We ran SevenNet-0+D3(BJ) (machine-learned potential) on Si2H2Cl4 (space group P21/c) (at 3 GPa) and found that its volume is 18.4 Å³ per atom.

We ran PBEsol+DMFT on Fe2CoNiB4 (space group Amm2) (+1% biaxial strain in the (010) plane) and found that its largest lasting moment of a d shell in the paramagnet is 0.519 μB, its largest instantaneous moment of a d shell is 1.762 μB and its mass enhancement of the quasiparticles is 1.876.

When RbMnSb (space group P4/nmm) is calculated with PET-OMat-S (machine-learned potential) (remark: not the ground state), the volume is 33.4 Å³ per atom. Experiment gives RbMnSb (P4/nmm) a volume of 31.60 Å³/atom (diffraction).

We ran DFT (PBEsol) on CoPd2Ni4 (space group R3m) and found that its lattice constant a is 2.574 Å, its lattice constant c is 43.12 Å, its density is 10.20 g/cm³ and its mean distance to the nearest neighbour is 2.491 Å.

When HfScIr2 (space group P42/mmc) (+1.2% uniaxial strain along [100]) is calculated with hybrid DFT (HSE06), the volume is 17.0 Å³ per atom.

When Hf3Si2N (space group P-3m1) is calculated with optPBE-vdW, the calculated band gap is 0.00 eV.

When V2Pt3 (space group Immm) (+3% biaxial strain in the (100) plane) is calculated with AM05, the density of states within about 0.2 eV of the Fermi level is 0.859 states/eV per atom.

We ran hybrid DFT (HSE06) on hcp Al (space group P63/mmc) and found that its longitudinal speed of sound in a polycrystal is 6.306 km/s, its transverse speed of sound in a polycrystal is 2.842 km/s and its elastic Debye temperature is 375.5 K. When Al (Fm-3m) is measured, the longitudinal speed of sound is 6.32 km/s (at 5 MHz), the transverse speed of sound is 3.08 km/s (293 K, isotropic solid) and the Debye temperature is 394 K (moderate-temperature value).

When MnMo7 (space group P4/mmm) (+0.8% biaxial strain in the (100) plane) is calculated with PBEsol+DMFT, the largest lasting moment of a d shell in the paramagnet is 1.583 μB, the largest instantaneous moment of a d shell is 2.524 μB and the mass enhancement of the quasiparticles is 1.901.

We ran DFT (r2SCAN) on EuPd6Bi (space group Cmmm) and found that its net magnetic moment is 0.83 μB per atom.

We ran HSEsol on Ir2Pt2Cu3 (space group C2/m) and found that its density of states within about 0.2 eV of the Fermi level is 0.605 states/eV per atom.

When ZrBr2Cl (space group Amm2) is calculated with rev-vdW-DF2, the volume is 29.2 Å³ per atom.